Computed values

We ran MGGAC on Zn5S4Te (P3m1) (-3% uniaxial strain along [1-100], other dimensions held) and found that its theoretical smallest direct gap is 1.048 eV.

When HfSr$_2$S$_4$ (I4/mmm, no. 139) is calculated with hybrid DFT (HSE06), the theoretical smallest direct gap is 1.344 eV.

When Sn$_2$TiO$_6$ (P$\bar{3}$1m, no. 162) (on the lattice of ZrSn2O6) is calculated with LDA+U, the theoretical smallest direct gap is 2.044 eV.

We ran PBEsol+D3(BJ) on silver antimonate (C2/m, no. 12) and found that its theoretical smallest direct gap is 0.153 eV. Experiment gives AgSbO3 (Fd-3m) a band gap of 2.3 eV (powder, spectroscopic ellipsometry).

We ran PBEsol+D3 on rock-salt aluminum nitride and found that its theoretical smallest direct gap is 5.840 eV. In the lab, AlN (F-43m) shows a smallest direct gap of 5.93 eV (film, spectroscopic ellipsometry).

When Be$_5$MgS$_2$Te$_4$ (P3m1, no. 156) (+3% uniaxial strain along [0001]) is calculated with MVS, the theoretical smallest direct gap is 1.708 eV.

We ran hybrid DFT (HSE06) on Al$_2$InN$_3$ (I$\bar{4}$m2, no. 119) (-3% uniaxial strain along [110]) and found that its theoretical smallest direct gap is 2.884 eV.

When wurtsalt ZrZnN$_2$ (+3% biaxial strain in the (0001) plane, other dimensions held) is calculated with SCAN, the theoretical smallest direct gap is 2.744 eV.

We ran HISS+SOC on K4TeSe (P4/mmm) (on the lattice of Rb4TeSe) and found that its theoretical smallest direct gap is 2.617 eV.

We ran DFT (PBEsol) on CaZrTeO6 (P312) and found that its theoretical smallest direct gap is 2.934 eV.

We ran OFR2 on Na$_2$TeSOF$_4$ (Cm, no. 8) and found that its theoretical smallest direct gap is 2.172 eV.

We ran vdW-DF2 on Sr$_2$SI$_2$ (P$\bar{3}$m1, no. 164) and found that its theoretical smallest direct gap is 3.355 eV.